Simulation summary

| crystal | space group | case | theory | remark | result | experimental value |
|---|---|---|---|---|---|---|
| gamma′-Co3Ti | - | -1.2% biaxial strain in the (111) plane | r²SCAN | doubtful | lattice constant a 3.565 Å; density 8.232 g/cm³; mean distance to the nearest neighbour 2.505 Å; shortest distance from Ti to its first shell of neighbours 2.505 Å; longest distance from Ti to its first shell of neighbours 2.537 Å; strain normal to the (111) plane 0.665 % | unstrained Co3Ti (Pm-3m): a = 3.571 Å (diffraction) |
| FeReB2 | Amm2, No. 38 | - | HSE | - | density of states within about 0.2 eV of the Fermi level 0.331 states/eV per atom; spin polarisation near the Fermi level -11.60 %; largest spin moment on one atom 2.935 μB | - |
| Al8Cu3Ir | P422 | - | OFR2 | - | volume 14.7 Å³ per atom | - |
| ZnAsS3 | C2/m | - | TASK | - | hole mass (harmonic mean over directions) 0.722 m_e | - |
| AlZr3Ti2 | P4/mmm | - | HSE | - | calculated band gap 0.00 eV | - |
| ZnRb2F6 | Fm-3m, No. 225 | - | PET-MAD-S 1.6 (machine-learned potential) | - | bulk modulus 19 GPa | - |
| ZrZnGa2 | P4/mmm | - | GGA-PBEsol | - | elastic constant C13 67.53 GPa; elastic constant C33 219.9 GPa; elastic constant C44 70.61 GPa; Poisson's ratio (Hill average) 0.239; longitudinal speed of sound in a polycrystal 5.257 km/s; transverse speed of sound in a polycrystal 3.080 km/s | - |
| L12 Ru3Nb | - | - | SCAN+rVV10 | - | calculated band gap 0.00 eV | Ru3Nb (phase not stated): band gap = 0 eV (a metal, no gap) |